Computed values

* Zr2InC MAX phase (space group P63/mmc), -1% uniaxial strain along [0001]: WC calculated band gap E_g 0.0 eV
* NiSbSe4 (space group P2/m), +2.25% biaxial strain in the (001) plane: DFT-PBEsol calculated band gap E_g 0.0 eV
* monoclinic BaS₂ (space group C2/c): HSE06@PBE calculated band gap E_g 2.6 eV [lab value: BaS2 (C2/c): band gap = 2.72 eV (nanostructure, diffuse reflectance)]
* LiSe2NbO7 (space group Cmcm): DFT-HSE06 calculated band gap E_g 3.5 eV
* rhombohedral AgGaOTe (space group R3m), lattice fixed to that of AgGaOSe: SCAN calculated band gap E_g 0.0 eV
* cubic Sn₃PbSe₄ (space group Pm-3m): DFT-PBE calculated band gap E_g 0.0 eV
* trigonal ScGaAl₂O₆ (space group P-3m1): DFT-PBE calculated band gap E_g 3.2 eV
* Mg6Zn2CN (space group P4/mmm), -0.8% biaxial strain in the (100) plane: DFT-r2SCAN calculated band gap E_g 0.0 eV
* WSSe, sheet, in-plane strain: -0.8%, biaxial: DFT-r2SCAN calculated band gap E_g 1.9 eV
* orthorhombic SiC (space group Amm2), (001)-plane biaxial strain: +3%, cell clamped out of plane: HSE06@PBE calculated band gap E_g 1.1 eV [lab value: unstrained SiC (4H, P63mc): band gap = 3.23 eV (300 K)]
* monoclinic InAl₇N₈ (space group Cm), lattice fixed to that of GaAl₇N₈: DFT-r2SCAN calculated band gap E_g 4.0 eV
* MgZn2S2Se (space group Imm2): DFT (LDA) calculated band gap E_g 1.9 eV